First-principles data

Task: estimate the LDA+U result for Ce2MnIr4As3 [#115] (remark: not the ground state).
Answer: calculated band gap 0.00 eV

Q: What does PBE0-1/3+SOC give for C2HCl5 [#62] (at 1.5 GPa)?
A: The calculated band gap is 7.53 eV.

Task: estimate the BEEF-vdW result for In4Sb3PS4 [Cm].
Answer: calculated band gap 0.00 eV

Q: What does evGW0@PBEsol give for SnBr2 (tin(II) bromide) [#164]?
A: The calculated band gap is 3.05 eV.
Experimentally, SnBr2 (Pnma) has a band gap of 3.4 eV (powder, 300 K, diffuse reflectance).

Task: estimate the HSE06 result for CsScCdCl6 [#149].
Answer: calculated band gap 5.21 eV

Task: estimate the BEEF-vdW result for SiTe2 [I4/mcm].
Answer: calculated band gap 0.00 eV

Q: What does LDA give for MnPtPdNi5 [#123]?
A: The calculated band gap is 0.00 eV.

Task: estimate the PBEsol result for NbRu4Mo5 [#123].
Answer: calculated band gap 0.00 eV

Q: What does HSE06+D3(BJ) give for SbI5 [#2] (at 6 GPa)?
A: The calculated band gap is 0.00 eV.

Q: What does r²SCAN+D3(BJ) give for C2N4O4S3 [#15]?
A: The calculated band gap is 1.93 eV.

Task: estimate the TASK result for SnSbSe [#52].
Answer: calculated band gap 1.58 eV

Q: What does LDA give for Ag7Cd [Fmmm] (on the lattice of Ag7In)?
A: The calculated band gap is 0.00 eV.

Q: What does TPSS give for NaSrPbNbO6 [#216]?
A: The calculated band gap is 1.69 eV.

Q: What does HSE06 give for WRh2Al [#123] ((100) plane strained biaxially by +2%, remaining dimensions unchanged)?
A: The calculated band gap is 0.00 eV.

Q: What does HSE12s+SOC give for ordered CoGa0.8Al0.2 [#123]?
A: The calculated band gap is 0.00 eV.

Q: What does HSE06 give for Ag3HfF7 [#8]?
A: The calculated band gap is 3.46 eV.

Task: estimate the HSE06 result for ordered Mg0.5Zn0.5Se0.75Te0.25 [#156].
Answer: calculated band gap 1.69 eV

Task: estimate the OFR2 result for ZrTa3Sn2 [#42].
Answer: calculated band gap 0.00 eV

Task: estimate the HSE06 result for Pt4S [#114] (at 2.5 GPa).
Answer: calculated band gap 0.00 eV

Q: What does GW (G₀W₀@HSE06) give for KYHfTiO6 [F-43m] (at 4 GPa)?
A: The calculated band gap is 4.37 eV.

Q: What does PBEsol give for ordered Ta0.5Nb0.5RuCu2 [#25] (+1% [001] uniaxial strain)?
A: The calculated band gap is 0.00 eV.

Task: estimate the HSE06 result for WAl12 [#204].
Answer: calculated band gap 0.00 eV

Task: estimate the HSE06 result for AgCuHgSnTe4 [#82].
Answer: calculated band gap 0.27 eV

Q: What does LDA give for ordered Ta0.625Nb0.375 [#123]?
A: The calculated band gap is 0.00 eV.

Task: estimate the DD-r²SCANH result for ordered SrTe0.25Se0.75 [#123].
Answer: calculated band gap 3.32 eV

Q: What does revPBE0 give for SiH4 (silane) [#217] ((111) plane strained biaxially by -2.4%, remaining dimensions unchanged)?
A: The calculated band gap is 9.02 eV.

Task: estimate the LDA result for Ga4B3N6P [#160] (in the Al4B3N6P lattice).
Answer: calculated band gap 0.89 eV

Q: What does HSE06 give for ordered In0.5Ga0.5P0.5Sb0.5 [#47]?
A: The calculated band gap is 0.00 eV.

Q: What does MS-B86bl give for BaAg2As2 [#139] (+1.6% [001] uniaxial strain)?
A: The calculated band gap is 0.00 eV.

Task: estimate the PBEsol+D3 result for C24H18N6 [P-1].
Answer: calculated band gap 0.16 eV

Task: estimate the GW (G₀W₀@PBEsol) result for a 2D sheet of Ge2Bi2Se5.
Answer: calculated band gap 0.90 eV

Q: What does r²SCAN+D3(BJ) give for SnPt2STe4Se [#8] (+3% [001]/[010] shear strain)?
A: The calculated band gap is 0.00 eV.